Ni2Y2SiTe (space group R3m, #160)
functional: LDA
cell volume per atom: 18.7 Å³/atom

ordered Sn0.5Si0.5O2 (space group I41md, #109)
functional: GGA-PBEsol
cell volume per atom: 10.0 Å³/atom

AlGaO3 (space group Cm, #8), +3% uniaxial strain parallel to [001]
functional: GGA-PBEsol
distance from gallium to the furthest atom in its first coordination sphere: 2.056 Å
average lateral strain: -1.072 %

AlCuS2 (space group I-42d, #122), with the lattice vectors of CuAlSe2
functional: HSE
calculated band-gap energy: 1.81 eV
experiment: unstrained AlCuS2 (chalcopyrite, I-42d): band gap = 3.49 eV (direct)

WSSe, 2D form, ε_biax = +1.5% in plane
functional: SCAN
E_strain: 6.993 meV/atom
mean normal membrane stress (tension positive): 2.474 N/m

Al2LuYO6 (space group I-42m, #121)
functional: MACE-MPA-0 (machine-learned potential)
cell volume per atom: 10.1 Å³/atom

SnGeSiN4 (space group Pm, #6), +2% (001) biaxial strain, out-of-plane dimension fixed
functional: HSE06@PBE
calculated band-gap energy: 2.52 eV

ordered Ta0.5Nb1.5SiC3 (space group P3m1, #156)
functional: PET-OMAD-S (machine-learned potential)
c44: 42.22 GPa
Poisson's ratio νH in the Hill approximation: 0.346
vL (polycrystal): 6.796 km s⁻¹
transverse elastic wave velocity in the polycrystal: 3.295 km s⁻¹
ΘD (elastic): 471.6 K

ordered MoSe1.5Te0.5 (space group Pmm2, #25)
functional: HSE06@PBE
calculated band-gap energy: 1.10 eV
experiment: MoSe1.5Te0.5 (alloy, P63/mmc): optical gap = 1.42 eV (1 layer, photoluminescence peak)

GeSnS2Se2, sheet
functional: LDA
remark: doubtful
electron effective mass m*: 0.31 mₑ

ordered InTe0.375Se0.375S0.25 (space group Pm, #6), +1% isotropic strain within the (001) plane
functional: r²SCAN+D3(BJ)
lattice parameter along the a axis: 7.151 Å
b: 4.145 Å
unit-cell edge length c: 17.02 Å
D_calc: 5.274 g/cm3
avg. NN distance rNN: 2.672 Å
min. Se–1NN distance: 2.674 Å

VGaCGe (space group R3m, #160)
functional: PET-OMat-S (machine-learned potential)
c44: 27.84 GPa
Poisson's ratio νH in the Hill approximation: 0.386
vL (polycrystal): 4.889 km s⁻¹
transverse elastic wave velocity in the polycrystal: 2.105 km s⁻¹
ΘD (elastic): 282.9 K

VGeSi (space group Fdd2, #43), +1.5% [100] uniaxial strain, lateral dimensions fixed
functional: r²SCAN
avg. NN distance rNN: 2.510 Å
min. Ge–1NN distance: 2.502 Å
distance from germanium to the furthest atom in its first coordination sphere: 2.797 Å

HfTi2MoO8 (space group Cmmm)
functional: GGA-PBE
average DOS within approximately ±0.4 eV of the Fermi level: 0.302 states/eV per atom
spin polarization P close to the Fermi level: 63.26 %
maximum site-projected spin moment: 1.216 μB

ordered In0.125Ga0.75Al0.125N (space group Cm, #8), +3% uniaxial strain parallel to [100]
functional: HSE06@PBE
calculated band-gap energy: 2.50 eV

Re2S4Cl5 (space group P1, #1)
functional: rev-vdW-DF2
remark: doubtful
electron effective mass m*: 3.62 mₑ

GaSc2N3 (space group C2/c, #15)
functional: LDA
remark: doubtful: it includes the strain energy of another functional's geometry
ΔEf: -1.64 eV/atom

In2PN (space group P4/mmm, #123)
functional: GGA-PBE
average DOS within approximately ±0.2 eV of the Fermi level: 0.425 states/eV per atom
mean Fermi speed: 4.683 10⁵ m/s

ordered YSc1.5Ga0.5N3 (space group C2/m, #12)
functional: GGA-PBE
remark: without LO-TO splitting
highest-frequency Γ mode without LO–TO splitting: 597 1/cm

cubic BiLi3
functional: GGA-PBEsol
Hill shear modulus: 23.45 GPa
Hill-averaged Young's modulus: 55.81 GPa
c11: 41.87 GPa
c12: 24.05 GPa
c44: 43.79 GPa

rutile TiO2, +1.5% isotropic strain within the (001) plane
functional: GGA-PBEsol
remark: without LO-TO splitting
highest-frequency Γ mode without LO–TO splitting: 770 1/cm
experiment: unstrained TiO2 (rutile, P42/mnm): highest zone-centre phonon = 826 cm⁻¹ (B2g, highest Raman-active mode)

CdGeNSb (space group P3m1, #156)
functional: GGA-PBEsol
Hill shear modulus: 20.60 GPa
Hill-averaged Young's modulus: 55.61 GPa
c11: 109.5 GPa
c12: 47.84 GPa
c13: 29.63 GPa
c33: 121.7 GPa

ScBiLa2O6 (space group P4/mmm, #123)
functional: vdW-DF-C09
average DOS within approximately ±0.2 eV of the Fermi level: 0.404 states/eV per atom

PbSi5N8 (space group I-4)
functional: PET-OMat-S (machine-learned potential)
bulk modulus B: 213 GPa

ZrSiS (space group P4/nmm, #129)
functional: PW91
remark: doubtful: it includes the strain energy of another functional's geometry
ΔEf: -1.24 eV/atom

ErCo2Cd3 (space group Cmcm)
functional: GGA-PBE
remark: 4f levels left out
calculated k-mesh bandgap (can be wider than the actual bandgap, values under 0.1 eV given as 0): 0.00 eV

GaAlN2 (space group P3m1)
functional: GW (G0W0@PBE)
calculated band-gap energy: 4.08 eV

Pt6GeSi2 (space group P31m, #157)
functional: LAK
remark: doubtful: it includes the strain energy of another functional's geometry
ΔEf: -0.49 eV/atom

Nb2Ta2CN3 (space group P3m1, #156), +0.5% isotropic strain within the (0001) plane
functional: PET-OMat-S (machine-learned potential)
E_strain: 1.022 meV/atom
mean in-plane stress (negative in compression): 3.039 GPa

ZrHf3CAs3 (space group Amm2, #38)
functional: PET-OMAD-S (machine-learned potential)
bulk modulus B: 138 GPa

ordered Si0.5Ge0.5 (space group P3m1, #156)
functional: AM05
ΔEf: 0.03 eV/atom

Al4NbMo (space group P2, #3), P = 5 GPa
functional: GGA-PBE
distance from molybdenum to the furthest atom in its first coordination sphere: 3.109 Å
relative volume variation: -3.532 %